Calculated properties

LDA run on ordered Sc0.5Ga0.5N(11-20) (space group #156), 10.2 Å thick film finished: ionization potential (IP) = 4.7 eV
r2SCAN+rVV10 run on dicopper tin trisulfide(010) (space group #9), 11.4 Å thick film finished: ionization potential (IP) = 5.1 eV [experiment: Cu2SnS3 (Cc): ionisation energy = 5.18 eV (powder, photoemission yield spectroscopy)]
TPSS run on ordered ZnS0.5Se0.5(11-20) (space group #160), 5.8 Å thick film finished: ionization potential (IP) = 5.8 eV
r2SCAN run on CdZnSe2 (space group Pmc21), (010) surface, 14.4 Å film finished: ionization potential (IP) = 5.8 eV
r2SCAN+D3(BJ) run on ZrSnS2Se2 (space group Pm), sheet, 2 layers (remark: doubtful) finished: ionization potential (IP) = 6.4 eV
PBE run on wurtzite InN (space group P63mc), (11-20) surface, 5.4 Å film finished: ionization potential (IP) = 5.2 eV
optB86b-vdW run on ordered GeS0.5Se0.5 (space group #11), 2D slab, 2 monolayers finished: ionization potential (IP) = 4.9 eV [experiment: GeS0.5Se0.5 (alloy, Pnma): ionisation energy = 5.6 eV (XPS)]
PBEsol run on magnesium ditantalate(001) (space group #136), 18.4 Å thick film finished: ionization potential (IP) = 7.4 eV
r2SCAN+rVV10 run on wolframite indium orthotantalate(001), 10.4 Å thick film finished: ionization potential (IP) = 7.1 eV
PBE+D3(BJ) run on ordered Ge0.5Si0.5O2(010) (space group #65), 12.3 Å thick film finished: ionization potential (IP) = 7.8 eV
PBE0@PBE run on HfSSe (space group #164), 2D slab, 3 monolayers finished: ionization potential (IP) = 6.5 eV
r2SCAN+D3(BJ) run on SnSSe (space group #11), 2D slab, thickness 1 layer finished: ionization potential (IP) = 6.5 eV
HSE06@PBE run on MoSeTe (space group #186), 2D slab, 2 monolayers (remark: doubtful) finished: ionization potential (IP) = 5.6 eV
HSE03 run on Sn3PtS2Se6, sheet (remark: doubtful) finished: ionization potential (IP) = 6.4 eV
HSE06 run on sodium sulfhydrate(010) (space group #11), 9.0 Å thick film finished: ionization potential (IP) = 6.1 eV
LDA run on CdPb3O4 (space group #99), 2D slab, 2 monolayers finished: ionization potential (IP) = 4.3 eV
r2SCAN+rVV10 run on thortveitite-type magnesium diarsenate(110) (space group #12), 15.3 Å thick film finished: ionization potential (IP) = 8.0 eV
PBEsol run on carborundum(10-10) (space group #194), 4.9 Å thick film finished: ionization potential (IP) = 5.8 eV [experiment: SiC (phase not stated): ionisation energy = 6.46 eV (p-type; sum of electron affinity and band gap)]
PBEsol run on hexagonal-diamond Ge (space group P63/mmc), (10-10) surface, 10.4 Å film, hydrogen-capped finished: ionization potential (IP) = 4.2 eV
LDA run on rutile titanium(IV) oxide(101) (space group #136), 5.0 Å thick film finished: ionization potential (IP) = 7.3 eV [experiment: TiO2 (P42/mnm): ionisation energy = 7.36 eV (single crystal, (001) face, photoelectron spectroscopy)]
PBEsol run on In2NAs(11-20) (space group #156), 7.7 Å thick film finished: ionization potential (IP) = 4.9 eV
LDA run on ordered Sn0.25Si0.75C(11-20) (space group #156), 6.4 Å thick film finished: ionization potential (IP) = 5.4 eV
LAK run on In2AlPSb2(010) (space group #44), 11.0 Å thick film finished: ionization potential (IP) = 4.7 eV
LDA run on B2CSe (space group R3m), sheet, 3 layers (remark: doubtful) finished: ionization potential (IP) = 4.1 eV